First-principles data

| Crystal | Symmetry | System | observed | Theory | Theoretical band gap [eV] |
|---|---|---|---|---|---|
| Sr2CdF6 | No. 64 | - | - | GW (G0W0@r2SCAN) | 7.91 |
| Mn2CoNi3 | Cmmm | - | - | optB88-vdW | 0.00 |
| 1T-PtS2 | P-3m1 | - | band gap = 0.95 eV | QSGW | 1.21 |
| BaSbO3 | No. 221 | pressure: 2 GPa | BaSbO3 (breathing-distorted cubic perovskite, Fm-3m) at ambient pressure: smallest direct gap = 2.54 eV (powder, 300 K, diffuse reflectance spectroscopy) | HSE | 0.00 |
| C7H7NO3S | P-1 | - | - | SCAN0 | 3.87 |
| bismuth sulfide bromide | No. 156 | - | BiSBr (Pnma): optical gap = 1.96 eV (optical absorption) | HSEsol | 2.22 |
| SrGe2Se3 | No. 71 | - | - | DFT-LDA | 0.75 |
| PtNi7 | No. 187 | - | - | optB88-vdW | 0.00 |